DFT results

compound, space group, system, experimental value, theory, remark, result
tetragonal LaEr2Al, "P4/mmm, No. 123", at the lattice parameters of LaEr2In, -, DFT-r2SCAN, -, mean Fermi velocity 1.474 10⁵ m/s; spin polarisation near the Fermi level -58.52 %; largest spin moment on one atom 2.817 μB
hexagonal SnHgSe2, "P6_3mc, No. 186", -, -, DFT (LDA), -, theoretical smallest direct gap 0.378 eV
monoclinic Sr2BiSbO6, "C2/m, No. 12", -, -, MACE-MPA-0 (machine-learned potential), -, bulk modulus 119 GPa
tetragonal Cu2TlGaS4, "I-4, No. 82", -, -, DFT-PBEsol, -, elastic constant C44 40.60 GPa; Poisson's ratio (Hill average) 0.332; longitudinal speed of sound in a polycrystal 4.559 km/s; transverse speed of sound in a polycrystal 2.285 km/s; elastic Debye temperature 281.4 K
Zn2Sn3O8, C2/m, -, -, MACE-MPA-0+D3(BJ) (machine-learned potential), -, formation energy -1.73 eV/atom
Ta3N2S, P63/mmc, -, -, DFT-HSE06, -, theoretical band gap 0.00 eV
orthorhombic PtZn2Cu, "Cmmm, No. 65", -, -, DFT (LDA), -, formation energy -0.33 eV/atom
W3Ta, Pmm2, -, -, DFT-r2SCAN, -, volume 16.6 Å³/atom
hexagonal V4SnO2Se, "P-6m2, No. 187", -, -, DFT-HSE06, -, theoretical band gap 0.00 eV
NbNi2, Immm, +3.6% biaxial strain in the (001) plane, -, DFT-r2SCAN, -, lattice constant a 2.905 Å; lattice constant b 3.614 Å; lattice constant c 7.671 Å; density 8.672 g/cm³; mean distance to the nearest neighbour 2.538 Å; shortest distance from Ni to its first shell of neighbours 2.538 Å
InAl3N2As2, P3m1, -, -, MACE-MPA-0 (machine-learned potential), -, bulk modulus 92 GPa
tetragonal SrSnN2, "I-42d, No. 122", -, -, DFT-PBEsol, -, volume 16.8 Å³/atom
tetragonal ZnCN2, "I-42d, No. 122", -1.5% [110] uniaxial strain, "unstrained ZnCN2 (I-42d): volume 13.16 Å³/atom (293 K, diffraction)", DFT-HSE06, -, volume 13.3 Å³/atom
InGa2P3, C222, -, -, DFT-PBEsol, -, theoretical band gap 1.12 eV
Au2In3Sb, R3m, -, -, HISS, -, theoretical band gap 0.00 eV
trigonal Ta5ZrCN2, "P3m1, No. 156", -, -, PET-OMat-S (machine-learned potential), -, bulk modulus 227 GPa
chalcopyrite MgSiP2, "I-42d, No. 122", "under uniaxial strain of +3% in the [100] direction, other dimensions fixed", -, MS-PBEl, -, "energy relative to the unstrained cell 7.355 meV/atom; uniaxial stress, positive in tension 3.717 GPa"
rhombohedral AuAgCl6, "R-3, No. 148", -, -, WC, -, formation energy -0.38 eV/atom
TaPdSi, P-62m, -, -, DFT-HSE06, doubtful: it includes the strain energy of another functional's geometry, formation energy -0.66 eV/atom
trigonal In2Al4P3Sb3, "P3m1, No. 156", -3% (11-20) biaxial strain, -, BEEF-vdW, -, theoretical band gap 0.00 eV
rhombohedral FeTi, "R-3m, No. 166", -, -, DFT (LDA), -, density of states within about 0.4 eV of the Fermi level 0.468 states/eV per atom
orthorhombic LuBO3, "Pmmn, No. 59", -, -, BLYP, -, theoretical band gap 3.93 eV
rhombohedral Sr2Zn3Ge, "R-3m, No. 166", -, -, DFT-r2SCAN, -, formation energy -0.27 eV/atom
InTe-I, -, -, "formation enthalpy -71.2 kJ/mol (298.15 K, direct synthesis in a calorimetric bomb)", RPA@r2SCAN, -, formation energy -0.38 eV/atom
trigonal K4SeSO6, "P3m1, No. 156", -3% (0001) biaxial strain, -, DFT-r2SCAN, -, "energy relative to the unstrained cell 6.723 meV/atom; mean in-plane stress, positive in tension -1.966 GPa"
tetragonal TiNb2CN2, "I4mm, No. 107", -, -, DFT-PBEsol, -, bulk modulus 311 GPa
tetragonal Ba2HFCl2, "P-4m2, No. 115", -, -, DFT-PBEsol, without LO-TO splitting, highest zone-center phonon 834 cm-1
tetragonal BeGaAlTe4, "I-4, No. 82", -0.8% (001) biaxial strain, -, DFT-r2SCAN, without LO-TO splitting, highest zone-center phonon 451 cm-1
rhombohedral Ag3TaSSe3, "R3m, No. 160", -, -, r2SCAN+D3(BJ)-ATM, without LO-TO splitting, highest zone-center phonon 382 cm-1
tetragonal Li2Ca2AsP, "P-4m2, No. 115", -, -, DFT-r2SCAN, -, formation energy -1.13 eV/atom
trigonal Ga8TeSe7, "P3m1, No. 156", +0.75% [11-20] uniaxial strain, -, r2SCAN+D3(BJ), -, lowest optical phonon at the zone centre (negative if imaginary) 11.81 cm⁻¹
rhombohedral Sr2TeBr2, "R-3m, No. 166", +2.25% [0001] uniaxial strain, -, rVV10, -, lowest optical phonon at the zone centre (negative if imaginary) 52.92 cm⁻¹